Calculated properties

Ge3C (R3m) | DFT-PBE | density of states at the Fermi level 0.136 states/eV per atom
TiTa (P3m1) | revPBE | density of states at the Fermi level 1.471 states/eV per atom
NiPtSi (P63/mmc, no. 194) | DFT-PBE | density of states at the Fermi level 0.542 states/eV per atom
zincblende GeSn, under an applied pressure of 3 GPa | DFT-PBE | density of states at the Fermi level 0.023 states/eV per atom
AsAu2GaGd2 (P-6m2, no. 187) | DFT-PBEsol | density of states at the Fermi level 0.466 states/eV per atom | max. atomic spin moment ms 6.963 μB
L12 FeNi3 | DFT (r2SCAN) | density of states at the Fermi level 0.625 states/eV per atom | spin polarization near the Fermi level -58.55 % | max. atomic spin moment ms 3.187 μB; vs observed: ordered moment 2.97 μB (for Fe, neutron diffraction)
orthorhombic cobalt ditelluride (Pnnm, no. 58) | DFT (LDA) | density of states at the Fermi level 0.985 states/eV per atom
tetragonal As2BaNi2, biaxial ε∥ = +2.25%, (001) plane | DFT-PBEsol | density of states at the Fermi level 0.720 states/eV per atom | energy difference ΔE with respect to the unstrained lattice 5.384 meV atom⁻¹ | average in-plane normal stress (+ tensile, − compressive) 2.131 GPa
CePd2Si2 (I4/mmm, no. 139), biaxial ε∥ = -2.4%, (001) plane | PW91 | density of states at the Fermi level 1.280 states/eV per atom
AuHgPb8 (C222, no. 21) | vdW-DF-cx (remark: doubtful) | density of states at the Fermi level 0.388 states/eV per atom
PSbSiZn (R3m, no. 160) | DFT-PBE | density of states at the Fermi level 0.539 states/eV per atom | mean Fermi speed 4.456 10⁵ m/s
KLaO4Ru (I4mm, no. 107), biaxial ε∥ = +4.5%, (001) plane | DFT-PBEsol | density of states at the Fermi level 0.864 states/eV per atom | energy difference ΔE with respect to the unstrained lattice 45.49 meV atom⁻¹ | average in-plane normal stress (+ tensile, − compressive) 10.64 GPa
Al2BiP (R-3m, no. 166) | r2SCAN+SOC | density of states at the Fermi level 0.381 states/eV per atom | mean Fermi speed 9.293 10⁵ m/s
HfNZr (Cmmm, no. 65), biaxial ε∥ = -2.4%, (100) plane | r2SCAN+rVV10 | density of states at the Fermi level 0.403 states/eV per atom
TiV3O6 (R3), +1% biaxial strain in the (0001) plane | DFT-PBEsol | density of states at the Fermi level 0.592 states/eV per atom | spin polarization near the Fermi level 34.10 % | max. atomic spin moment ms 1.251 μB | energy difference ΔE with respect to the unstrained lattice 1.789 meV atom⁻¹ | average in-plane normal stress (+ tensile, − compressive) 2.897 GPa
bcc iron (Im-3m, no. 229) | SCAN | density of states at the Fermi level 0.937 states/eV per atom | mean Fermi speed 3.894 10⁵ m/s | spin polarization near the Fermi level -49.29 % | max. atomic spin moment ms 2.529 μB; vs observed: ordered moment 2.2 μB (for Fe, by neutron scattering)
monoclinic NbTe2 (C2/m), at 6 GPa | optB88-vdW | density of states at the Fermi level 0.388 states/eV per atom
Bi2S3Sb (P-3m1, no. 164) | DFT-PBE (remark: doubtful) | density of states at the Fermi level 0.524 states/eV per atom
CsGa4H4Y (P2/m, no. 10) | DFT-PBEsol | density of states at the Fermi level 0.095 states/eV per atom
NbSi6Ta2 (C222, no. 21) | DFT-PBE | density of states at the Fermi level 0.358 states/eV per atom
Ba2NbO6Zr (P4/mmm, no. 123), -4.5% biaxial (100) strain at constant perpendicular cell length | DFT-PBEsol | density of states at the Fermi level 0.178 states/eV per atom | average in-plane normal stress (+ tensile, − compressive) -25.34 GPa
Al2IrTa (I-4m2, no. 119), -1.2% axial strain in the [110] direction | DFT-PBE | density of states at the Fermi level 0.554 states/eV per atom | mean Fermi speed 3.531 10⁵ m/s
ReWS2Se2 (P-6m2), +2% uniaxial strain along [1-100] | rev-vdW-DF2 | density of states at the Fermi level 0.483 states/eV per atom
GePdPtSi (Pm, no. 6) | PW91 | density of states at the Fermi level 0.297 states/eV per atom